Simulation summary

BaGa2Ge2O8 (space group P2_1/c, monoclinic) was studied in HSE06+D3, where its cell parameter a equals 8.762 Å, its unit-cell edge length b equals 9.892 Å, its length of lattice vector c equals 9.257 Å and its interaxial angle β equals 90.35 deg. RbFeMo2O8 (space group P-3m1) was studied in r2SCAN0, where its cell parameter a equals 5.666 Å and its length of lattice vector c equals 7.462 Å. Experiment gives it a = 5.69, c = 7.48 Å.